First-principles data

SbAsO4 (space group P21/m, no. 11), ultrathin sheet, number of layers: 1 by HSE06@PBE => theoretical smallest direct gap 5.149 eV
NaBiO2 (space group C2/c), (001) surface, 4.8 Å film by HSE06@PBE => theoretical smallest direct gap 3.635 eV
CaAl2Ge2 (space group P-3m1), (11-20) surface, 8.4 Å film by PBE => theoretical smallest direct gap 0.549 eV
Sr2MgH6, (10-10) film, about 9 Å thick (on the ordered crystal's own axes) by PBEsol => theoretical smallest direct gap 1.537 eV
wurtzite aluminum arsenide (space group P63mc, no. 186), (11-20)-oriented surface, t_film = 10.0 Å by r2SCAN+D3(BJ) => theoretical smallest direct gap 2.055 eV [expt.: bulk AlAs (zincblende, F-43m): smallest direct gap = 2.95 eV (300 K)]
AlGaN2 (space group Pca21, no. 29), (100)-oriented surface, t_film = 13.7 Å by HSE06@PBE => theoretical smallest direct gap 3.470 eV
alpha-RbC2N3 by HSE06@PBE => theoretical smallest direct gap 5.834 eV
CdZn4S4Te (space group R3m, no. 160) by PBE+D3(BJ) => theoretical smallest direct gap 0.286 eV
lutetium fluoride (space group P-3m1, no. 164), (11-20)-oriented surface, t_film = 5.8 Å by HSE06 => theoretical smallest direct gap 8.413 eV
GaAlAsSb (space group P3m1, no. 156), (11-20)-oriented surface, t_film = 6.3 Å by PBEsol => theoretical smallest direct gap 0.865 eV
O1-nickel dioxide by HSEsol => theoretical smallest direct gap 2.389 eV
cubic sodium thioantimonate, (001)-oriented surface, t_film = 7.1 Å by HSE06@PBE => theoretical smallest direct gap 3.317 eV
SnGe2SeTe2 (space group P3m1) by LDA => theoretical smallest direct gap 0.306 eV
α-germanium monosulfide, ultrathin sheet, 2-layer stack by HSE06@PBE => theoretical smallest direct gap 2.118 eV [expt.: bulk GeS (Pnma): smallest direct gap = 1.6 eV (single crystal, room-temperature absorption)]
AlScO3 (space group P3m1, no. 156) by HSEsol => theoretical smallest direct gap 5.179 eV
TiSnO4 (space group I-4m2, no. 119), (100)-oriented surface, t_film = 7.6 Å by r2SCAN => theoretical smallest direct gap 3.751 eV
Ga5P2As2Sb (space group I-4m2, no. 119) by PBE => theoretical smallest direct gap 0.507 eV
HfSnO4 (space group Cmmm, no. 65), (010)-oriented surface, t_film = 13.8 Å by HSE06@PBE => theoretical smallest direct gap 3.538 eV
Hg3S2Se (space group Cm, no. 8), (010)-oriented surface, t_film = 12.6 Å by PBE+D3 => theoretical smallest direct gap 0.457 eV
CuGaPCl (space group R3m, no. 160) by HSE06 => theoretical smallest direct gap 2.551 eV
stishovite (silica), (110)-oriented surface, t_film = 12.0 Å by HSE06@PBE => theoretical smallest direct gap 5.909 eV [expt.: bulk SiO2 (P42/mnm): optical gap = 8.75 eV (single crystal, 290 K, optical absorption threshold)]
yttria (space group R-3c, no. 167) by r2SCAN => theoretical smallest direct gap 5.141 eV [expt.: Y2O3 (Ia-3): band gap = 5.5 eV]
cubic potassium fluorosilicate by PBE0@PBE => theoretical smallest direct gap 10.59 eV [expt.: optical gap = 9.6 eV (powder, 7.3 K, exciton peak in synchrotron VUV luminescence excitation spectrum)]
SnBiSbTe4 (space group R3m) by optB88-vdW => theoretical smallest direct gap 0.256 eV
Ba2ScTaS6 (space group R-3, no. 148), (11-20)-oriented surface, t_film = 3.5 Å by HSE06 => theoretical smallest direct gap 1.019 eV
Li2ClI (space group R-3m), (11-20) surface, 10.0 Å film by r2SCAN => theoretical smallest direct gap 4.244 eV
K4BePAs (space group R3m, no. 160), (11-20)-oriented surface, t_film = 14.2 Å by PBE => theoretical smallest direct gap 0.427 eV
SnPbSeTe (space group P4/nmm, no. 129), (100)-oriented surface, t_film = 8.8 Å by LDA => theoretical smallest direct gap 0.638 eV
Cu2InAlO4 (space group C2/m, no. 12), (010)-oriented surface, t_film = 7.5 Å by LDA => theoretical smallest direct gap 0.320 eV
WSeTe (space group R3m, no. 160) by PBE+D3(BJ) => theoretical smallest direct gap 1.438 eV
BiSbSeTe2 (space group R3m, no. 160) by PBE+D3(BJ) (remark: doubtful: the gap is so narrow that the bands may be crossed or inverted) => theoretical smallest direct gap 0.136 eV
Sn2BiSb3Te8 (space group Pm, no. 6), ultrathin sheet, 2-layer stack by r2SCAN+rVV10 => theoretical smallest direct gap 0.501 eV